compound  symmetry  case  method  remark  result  experiment
Sr2ZrSnO6  Pmm2  -  SevenNet-l3i5 (machine-learned potential)  -  average volume per atom 14.4 A^3/atom  -
Pb2HgZnSe4  Pmmm  -  PBEsol  -  E_form -0.32 eV/atom  -
lutetium arsenate  P4/nbm  -  r²SCAN  -  average volume per atom 11.2 A^3/atom  LuAsO4 (I41/amd): volume = 12.53 Å³/atom (diffraction)
AgHg5Cu  I4mm  -  HSE06  -  E_form 0.07 eV/atom  -
germanium carbide  P6_3/mmc  -  rev-vdW-DF2  -  average volume per atom 16.1 A^3/atom  -
SnSeS  P4/mbm  -  HISS+SOC  -  average volume per atom 24.0 A^3/atom  -
TaW2Rh  Fm-3m  -  PBEsol+SOC  -  density of electronic states g(E) within roughly 0.2 eV on either side of the Fermi level 1.367 states/eV per atom  -
barium fluorosilicate  R-3  with the lattice vectors of SrSiF6  r²SCAN  -  median optical transition energy 18.11 eV  -
In3BN2As2  Pmm2  -  r²SCAN  -  E_form 0.21 eV/atom  -
yttrium diselenide  P4/nmm  -  AM05  -  density of electronic states g(E) within roughly 0.2 eV on either side of the Fermi level 0.157 states/eV per atom  -
C10H4Sb2S2  P2_1/c  -  HSE06+D3(BJ)  doubtful  calculated minimum vertical band gap 0.909 eV  -
xenon  P6_3/mmc  under 3 GPa  PET-OMat-S+D3(BJ) (machine-learned potential)  without LO-TO splitting  highest Γ-point phonon frequency 73 cm⁻¹  -
Cr2Ni2AgAu3  Fmmm  on the lattice of Cr2Pd2AgAu3  HSE06  doubtful  bulk modulus B_0 97 GPa  -
CH3F  P2_1/c  under 2 GPa  LDA  doubtful: the cells may differ in a second way, such as a distortion that only some of them made, so their differences needn't come from the stated change  hole effective mass (harmonic mean over directions) 1.993 m0  -
Li2GeSe3  Cc  -  TASK  -  calculated minimum vertical band gap 2.718 eV  -
Sr4MgZnSb4  Cm  -1.5% (001) biaxial strain  GW (G₀W₀@PBEsol)  -  calculated minimum vertical band gap 1.307 eV  -
Fe4STe3  P4mm  -  TPSS  doubtful: it includes the strain energy of another functional's geometry  E_form -0.07 eV/atom  -
MgS  F-43m  -  G0W0+BSE  -  refractive index at λ = 589 nm from the Bethe–Salpeter equation 2.171  MgS (Fm-3m): refractive index = 2.271 (at 589 nm, 298 K)
B7N4P3  I-4m2  +3% uniaxial strain along [100], other dimensions held  HSE06  -  average nearest-neighbor distance ⟨d_NN⟩ 1.729 angstrom; distance from boron to the closest atom in its first coordination shell 1.647 angstrom; maximum first-shell B–neighbour separation r_max 1.872 angstrom  -
Pt7Ni  Fm-3m  uniaxial [111] strain of -1%  PBEsol  -  unit cell dimension a 7.746 angstrom; density ρ 20.36 g/cm3; average nearest-neighbor distance ⟨d_NN⟩ 2.726 angstrom; distance from platinum to the closest atom in its first coordination shell 2.726 angstrom; maximum first-shell Pt–neighbour separation r_max 2.751 angstrom; mean transverse strain ε_trans 0.356 %  -
C10H12N2O8S2  P-1  -  LDA  -  calculated minimum vertical band gap 3.258 eV  -
LaSeBr  Pnma  -  PBEsol  -  hole effective mass (harmonic mean over directions) 0.544 m0  -
Pt2Mo-type VNi2  -  +2.4% (001) biaxial strain  r²SCAN  -  average volume per atom 11.5 A^3/atom  unstrained VNi2 (Immm): volume = 11.57 Å³/atom (diffraction)
SrPd5Ga2  Immm  +1.2% (100) biaxial strain  SevenNet-0 (machine-learned potential)  -  energy relative to the unstrained structure 2.015 meV atom⁻¹; mean in-plane stress σ_∥ (positive = tensile) 1.425 GPa  -
W3Mo4  Fmm2  under 2 GPa  r²SCAN  -  unit cell dimension a 3.155 angstrom; lattice constant b 4.467 angstrom; lattice parameter c 31.22 angstrom; density ρ 14.12 g/cm3; average nearest-neighbor distance ⟨d_NN⟩ 2.729 angstrom; distance from molybdenum to the closest atom in its first coordination shell 2.722 angstrom  -
MgTaCo2  Fm-3m  -  r²SCAN  -  magnetic moment per atom 0.25 μ_B/atom  -
C9H7As3  P-1  -  r2SCAN+D3(BJ)  -  density ρ 2.155 g/cm3; average nearest-neighbor distance ⟨d_NN⟩ 1.255 angstrom; unit cell dimension a 4.150 angstrom; lattice constant b 9.601 angstrom; lattice parameter c 13.59 angstrom; average distance from the As site to its first coordination shell 1.831 angstrom  -
hexagonal WC  P-6m2  -2.4% uniaxial strain along [1-100]  PET-MAD-S 1.6 (machine-learned potential)  -  energy relative to the unstrained structure 10.03 meV atom⁻¹; axial stress under uniaxial loading (tensile positive) -12.76 GPa  -
ZrPdGe2  P4/nmm  -  r²SCAN  -  reflectance (589 nm) 61.11 %; 589 nm refractive index 2.987; k at 589 nm 3.851; 193 nm refractive index 1.496; k at 193 nm 2.087  -
CsNa2P  R-3m  -  LDA  -  calculated minimum vertical band gap 0.165 eV  -
TiSnPt2S8  C2/m  -  GFN1-xTB (tight binding)  -  hole effective mass (harmonic mean over directions) 0.663 m0  -
Gd2MoO6  I-42m  -  PBEsol  -  magnetic moment per atom 1.56 μ_B/atom  -